Computed values

Crystal  Symmetry  Theory  Result  experiment
hexagonal beryllium  P6₃/mmc  optB86b-vdW  isotropic shear modulus 157 GPa; isotropic Young's modulus 328 GPa; isotropic Poisson's ratio 0.0476; elastic constant C11 306 GPa; elastic constant C12 24.6 GPa; elastic constant C13 12.9 GPa  shear modulus 140 GPa (293 K), Young's modulus 290 GPa (293 K), Poisson's ratio 0.05 (293 K), C11 299.4 GPa (hexagonal, single crystal, 75 K), C12 26.7 GPa (single crystal, 298 K, adiabatic), C13 14 GPa (single crystal, 298 K, adiabatic)
pyrochlore ytterbium dititanate  -  revPBE+D3  isotropic shear modulus 96.7 GPa; isotropic Young's modulus 246 GPa; isotropic Poisson's ratio 0.270; elastic constant C11 319 GPa; elastic constant C12 108 GPa; elastic constant C13 108 GPa  -
cubic scandium(III) fluoride  Pm3̄m  revPBE+D3  isotropic shear modulus 40.2 GPa; isotropic Young's modulus 105 GPa; isotropic Poisson's ratio 0.300; elastic constant C11 230 GPa; elastic constant C12 16.2 GPa; elastic constant C13 16.2 GPa  -
Ti2CS  P63/mmc  DFT-PBE  isotropic shear modulus 133 GPa; isotropic Young's modulus 321 GPa; isotropic Poisson's ratio 0.203; elastic constant C11 332 GPa; elastic constant C12 96.7 GPa; elastic constant C13 102 GPa  shear modulus 129 GPa (polycrystal, sound velocity), Young's modulus 290 GPa (211 MAX phase), Poisson's ratio 0.16 (211 MAX phase)
Re2C  P63/mmc  DFT-r2SCAN  isotropic shear modulus 282 GPa; isotropic Young's modulus 693 GPa; isotropic Poisson's ratio 0.228; elastic constant C11 768 GPa; elastic constant C12 235 GPa; elastic constant C13 212 GPa  -
rock salt silver monochloride  -  optB88-vdW  isotropic shear modulus 8.23 GPa; isotropic Young's modulus 23.4 GPa; isotropic Poisson's ratio 0.420; elastic constant C11 68.7 GPa; elastic constant C12 39.0 GPa; elastic constant C13 39.0 GPa  shear modulus 7.94 GPa (rock salt, 295 K, Hill average of single-crystal elastic constants, ultrasonic pulse), Young's modulus 20 GPa, Poisson's ratio 0.414 (isotropic average of measured elastic constants), C11 59.85 GPa (NaCl type, single crystal, 300 K, adiabatic), C12 36.2 GPa (NaCl type, single crystal, 298 K)
CsCl-type ZnTm  -  r2SCAN+rVV10  isotropic shear modulus 42.8 GPa; isotropic Young's modulus 108 GPa; isotropic Poisson's ratio 0.261; elastic constant C11 111 GPa; elastic constant C12 57.4 GPa; elastic constant C13 57.4 GPa  shear modulus 38.1 GPa (single crystal, 300 K, Hill average of measured single-crystal elastic constants), Young's modulus 97 GPa (single crystal, 300 K, Hill average of measured single-crystal elastic constants), Poisson's ratio 0.27 (single crystal, 300 K, Hill average of measured single-crystal elastic constants), C11 103.03 GPa (300 K), C12 55.23 GPa (300 K)
NdB6  Pm-3m  DFT-r2SCAN  isotropic shear modulus 119 GPa; isotropic Young's modulus 292 GPa; isotropic Poisson's ratio 0.232; elastic constant C11 485 GPa; elastic constant C12 30.0 GPa; elastic constant C13 30.0 GPa  C11 469 GPa (single crystal, 200 K, ultrasonic), C12 73 GPa (single crystal, 200 K, ultrasonic)
Mn5Si3-type pentatitanium trisilicide  -  revPBE  isotropic shear modulus 91.7 GPa; isotropic Young's modulus 224 GPa; isotropic Poisson's ratio 0.222; elastic constant C11 272 GPa; elastic constant C12 106 GPa; elastic constant C13 50.6 GPa  shear modulus 96 GPa (single crystal, Hill average of elastic constants measured by resonance), Young's modulus 234 GPa (single crystal, Hill average of elastic constants measured by resonance), Poisson's ratio 0.22 (hexagonal D88 (Mn5Si3 type), single crystal, derived from measured single-crystal elastic constants), C11 285 GPa (hexagonal Ti5Si3, 298 K), C12 106 GPa (single crystal, rectangular parallelepiped resonance), C13 53.4 GPa (single crystal, rectangular parallelepiped resonance)
cubic potassium fluoride  Fm3̄m  vdW-DF-cx  isotropic shear modulus 17.3 GPa; isotropic Young's modulus 43.5 GPa; isotropic Poisson's ratio 0.257; elastic constant C11 66.4 GPa; elastic constant C12 11.5 GPa; elastic constant C13 11.5 GPa  shear modulus 17 GPa (rocksalt), Young's modulus 41 GPa, Poisson's ratio 0.274 (298 K), C11 65.8 GPa (rock salt, single crystal), C12 15.2 GPa (cubic, single crystal, 295 K)
B2 caesium bromide  -  revPBE  isotropic shear modulus 3.95 GPa; isotropic Young's modulus 10.3 GPa; isotropic Poisson's ratio 0.303; elastic constant C11 22.3 GPa; elastic constant C12 1.9 GPa; elastic constant C13 1.9 GPa  shear modulus 8.8 GPa (cubic, polycrystal, 293 K), Young's modulus 22 GPa, Poisson's ratio 0.27 (isotropic value compiled from measured elastic data), C11 30.77 GPa (CsCl type, single crystal, 286 K, adiabatic), C12 8.4 GPa (single crystal, 293 K, ultrasonic)
langasite-type calcium tantalum gallium silicate  -  AM05  isotropic shear modulus 28.6 GPa; isotropic Young's modulus 78.5 GPa; isotropic Poisson's ratio 0.373; elastic constant C11 145 GPa; elastic constant C12 71.4 GPa; elastic constant C13 74.3 GPa  C11 156.4 GPa (296 K, at constant electric field), C12 74.6 GPa (296 K, at constant electric field), C13 70.6 GPa (4.2 K, ultrasonic pulse-echo)
hexagonal Bi₂Ge₃O₉  P6₃/m  optB88-vdW  isotropic shear modulus 32.0 GPa; isotropic Young's modulus 79.9 GPa; isotropic Poisson's ratio 0.247; elastic constant C11 106 GPa; elastic constant C12 22.8 GPa; elastic constant C13 34.1 GPa  -
orthorhombic molybdenum boron carbide  Cmcm  r2SCAN+D3  isotropic shear modulus 202 GPa; isotropic Young's modulus 507 GPa; isotropic Poisson's ratio 0.253; elastic constant C11 573 GPa; elastic constant C12 216 GPa; elastic constant C13 227 GPa  Young's modulus 460 GPa (orthorhombic)
O'3-sodium nickel dioxide  C2/m  B3LYP  isotropic shear modulus 79.2 GPa; isotropic Young's modulus 195 GPa; isotropic Poisson's ratio 0.229; elastic constant C11 195 GPa; elastic constant C12 69.7 GPa; elastic constant C13 49.5 GPa  -
CsCl-type thallium monobromide  Pm3̄m  OFR2  isotropic shear modulus 11.1 GPa; isotropic Young's modulus 29.4 GPa; isotropic Poisson's ratio 0.321; elastic constant C11 44.8 GPa; elastic constant C12 18.8 GPa; elastic constant C13 18.8 GPa  shear modulus 8.8 GPa, Young's modulus 24 GPa, Poisson's ratio 0.32, C11 37.8 GPa (cubic, single crystal, 293 K), C12 14.8 GPa (single crystal, 293 K, ultrasonic)
cubic trinickel silicide  Pm3̄m  vdW-DF3-opt2  isotropic shear modulus 106 GPa; isotropic Young's modulus 275 GPa; isotropic Poisson's ratio 0.295; elastic constant C11 324 GPa; elastic constant C12 173 GPa; elastic constant C13 173 GPa  Young's modulus 139.3 GPa
dimorphite (tetraarsenic trisulfide)  -  rev-vdW-DF2  isotropic shear modulus 5.53 GPa; isotropic Young's modulus 14.0 GPa; isotropic Poisson's ratio 0.269; elastic constant C11 17.6 GPa; elastic constant C12 7.6 GPa; elastic constant C13 6.7 GPa  -
Cu3SbSe4  I-42m  r2SCANh  isotropic shear modulus 27.0 GPa; isotropic Young's modulus 71.3 GPa; isotropic Poisson's ratio 0.319; elastic constant C11 87.2 GPa; elastic constant C12 55.2 GPa; elastic constant C13 54.7 GPa  shear modulus 19 GPa (298 K), Young's modulus 53 GPa (298 K), Poisson's ratio 0.3 (polycrystal, 96.6% dense, 295 K, from measured sound velocities)
hcp elemental cadmium  -  r2SCAN+D3  isotropic shear modulus 26.9 GPa; isotropic Young's modulus 69.3 GPa; isotropic Poisson's ratio 0.290; elastic constant C11 137 GPa; elastic constant C12 50.2 GPa; elastic constant C13 37.6 GPa  shear modulus 23.6 GPa (single crystal, Hill average of measured single-crystal constants), Young's modulus 55.2 GPa (hexagonal), Poisson's ratio 0.3 (hexagonal, polycrystal), C11 121.2 GPa (single crystal), C12 39.5 GPa (single crystal, 300 K), C13 38.3 GPa
orthorhombic cobalt monophosphide  -  vdW-DF-cx  isotropic shear modulus 117 GPa; isotropic Young's modulus 296 GPa; isotropic Poisson's ratio 0.265; elastic constant C11 373 GPa; elastic constant C12 152 GPa; elastic constant C13 126 GPa  -
orthorhombic perovskite lanthanum gallium oxide  -  r2SCAN0  isotropic shear modulus 96.4 GPa; isotropic Young's modulus 248 GPa; isotropic Poisson's ratio 0.287; elastic constant C11 318 GPa; elastic constant C12 112 GPa; elastic constant C13 122 GPa  -
CdI2-type cobaltous bromide  -  optB86b-vdW  isotropic shear modulus 11.3 GPa; isotropic Young's modulus 29.5 GPa; isotropic Poisson's ratio 0.303; elastic constant C11 59.5 GPa; elastic constant C12 29.0 GPa; elastic constant C13 10.3 GPa  -
NaCl-type rubidium iodide  -  DFT-HSE06  isotropic shear modulus 5.10 GPa; isotropic Young's modulus 13.0 GPa; isotropic Poisson's ratio 0.280; elastic constant C11 23.2 GPa; elastic constant C12 3.2 GPa; elastic constant C13 3.2 GPa  shear modulus 5 GPa, Young's modulus 13 GPa (polycrystal, 298 K), Poisson's ratio 0.303 (rock salt, 298 K, Hill average of measured single-crystal constants, ultrasonic pulse), C11 25.6 GPa (single crystal, 298 K, adiabatic), C12 3.4 GPa
CsCl-type nickel monoaluminide  -  optB88-vdW  isotropic shear modulus 68.8 GPa; isotropic Young's modulus 181 GPa; isotropic Poisson's ratio 0.313; elastic constant C11 206 GPa; elastic constant C12 138 GPa; elastic constant C13 138 GPa  shear modulus 70 GPa (single crystal, aggregate average of measured single-crystal constants), Young's modulus 195 GPa (single crystal, scanning acoustic microscopy and depth-sensing indentation), Poisson's ratio 0.318 (ultrasonic pulse-echo), C11 199 GPa, C12 135.4 GPa (single crystal)
cubic europous oxide  Fm3̄m  DFT-PBE  isotropic shear modulus 62.8 GPa; isotropic Young's modulus 155 GPa; isotropic Poisson's ratio 0.233; elastic constant C11 196 GPa; elastic constant C12 46.6 GPa; elastic constant C13 46.6 GPa  C11 190 GPa (ultrasonic velocity), C12 42 GPa (ultrasonic velocity)
rock-salt VN  Fm-3m  vdW-DF2  isotropic shear modulus 118 GPa; isotropic Young's modulus 304 GPa; isotropic Poisson's ratio 0.287; elastic constant C11 403 GPa; elastic constant C12 155 GPa; elastic constant C13 155 GPa  shear modulus 142 GPa (NaCl type), Young's modulus 380 GPa (cubic, 298 K); VN (Fm-3m): Poisson's ratio 0.256 (film, VRH average of measured elastic constants), C11 533 GPa (film, line-focus acoustic microscopy), C12 135 GPa (film, line-focus acoustic microscopy)
L12 Rh₃Nb  -  OFR2  isotropic shear modulus 161 GPa; isotropic Young's modulus 405 GPa; isotropic Poisson's ratio 0.258; elastic constant C11 439 GPa; elastic constant C12 199 GPa; elastic constant C13 199 GPa  -
MgO  Fm-3m  rVV10  isotropic shear modulus 120 GPa; isotropic Young's modulus 285 GPa; isotropic Poisson's ratio 0.188; elastic constant C11 275 GPa; elastic constant C12 91.5 GPa; elastic constant C13 91.5 GPa  shear modulus 132 GPa (ceramic, 298 K, extrapolated to zero porosity), Young's modulus 303.4 GPa (ceramic), Poisson's ratio 0.18 (298 K), C11 294 GPa (cubic), C12 95.36 GPa (single crystal, 298 K)
MgIn2S4  Imma  revTPSS  isotropic shear modulus 25.8 GPa; isotropic Young's modulus 68.8 GPa; isotropic Poisson's ratio 0.336  -
NASICON-type RbTi₂P₃O₁₂  -  revPBE  isotropic shear modulus 55.3 GPa; isotropic Young's modulus 142 GPa; isotropic Poisson's ratio 0.281; elastic constant C11 157 GPa; elastic constant C12 61.1 GPa; elastic constant C13 87.3 GPa  -
K  Im-3m  DFT-PBEsol  isotropic shear modulus 1.32 GPa; isotropic Young's modulus 3.56 GPa; isotropic Poisson's ratio 0.342; elastic constant C11 4.2 GPa; elastic constant C12 3.5 GPa; elastic constant C13 3.5 GPa  shear modulus 1.3 GPa (bcc), Young's modulus 3.4 GPa, Poisson's ratio 0.35 (bcc), C11 3.69 GPa (single crystal, 298 K), C12 3.1 GPa (bcc, 298 K)